DFT results

At the PBE level, PbZrO2Se (P4/mmm) (under 7.5 GPa) (remark: without LO-TO splitting) shows a highest Γ-point phonon frequency of 448 cm⁻¹.
At the PW91 level, VAg3 (Pm-3m) (+0.5% uniaxial deformation along [111]) shows an electronic DOS in a window of about ±0.2 eV centered on the Fermi energy of 0.706 states/eV per atom, a mean carrier speed at the Fermi energy of 3.351 10⁵ m/s, a spin polarization near the Fermi level of 33.16 % and a largest single-site spin moment (m_max) of 2.623 Bohr magnetons.
According to r2SCAN, molybdenum phosphide (P-6m2) (-3% isotropic strain within the (10-10) plane) (remark: without LO-TO splitting) has a highest Γ-point phonon frequency of 437 cm⁻¹. Measurements on unstrained MoP (P-6m2) find a highest zone-centre phonon of 409 cm⁻¹ (single crystal, Raman at room temperature).
According to SevenNet-0 (machine-learned potential), CoRuNi2Ge4 (Pm) (+2.4% uniaxial deformation along [010]) (remark: doubtful: it relaxed to a cell whose proportions differ from the given one's by over 8%) has a strain energy of 0.350 meV/atom and a σ (uniaxial, tension positive) of 0.317 GPa.
According to r2SCAN, GeHf2O6 (C222) (remark: doubtful) has a directionally averaged hole effective mass (harmonic mean) of 2.803 mₑ.
According to GW (G0W0 from PBE), ordered Ge0.4Si0.6C (P3m1) has a theoretical energy band gap of 2.6 eV.
According to PBEsol, In6P3As2Sb (P-4m2) (+4.5% [100]/[001] shear strain) has a nearest-neighbor distance averaged over all atoms of 2.588 Å, a shortest Sb–neighbor distance in the first coordination shell of 2.745 Å and a longest Sb bond length in the first coordination shell of 2.793 Å.
At the HSE06 level, cubic BTO (Pm-3m) shows a theoretical energy band gap of 3.1 eV. Experimentally, it has a band gap of 3.41 eV (thermal gap from high-temperature equilibrium conductivity (above 600 C), conductivity minimum vs PO2).
According to LDA, Ge4N4OS (Cm) has a theoretical energy band gap of 2.7 eV.
At the PW91 level, HfTiN2 (P-6m2) (+1% uniaxial strain along [1-100]) shows an electronic DOS in a window of about ±0.2 eV centered on the Fermi energy of 0.267 states/eV per atom.
According to vdW-DF2, MnFeNiO4 (Imma) has an electronic DOS in a window of about ±0.4 eV centered on the Fermi energy of 0.315 states/eV per atom, a spin polarization near the Fermi level of 86.24 % and a largest single-site spin moment (m_max) of 3.482 Bohr magnetons.
At the PET-OMat-S (machine-learned potential) level, CoCu (Fd-3m) shows an E_f of 0.1 eV/atom.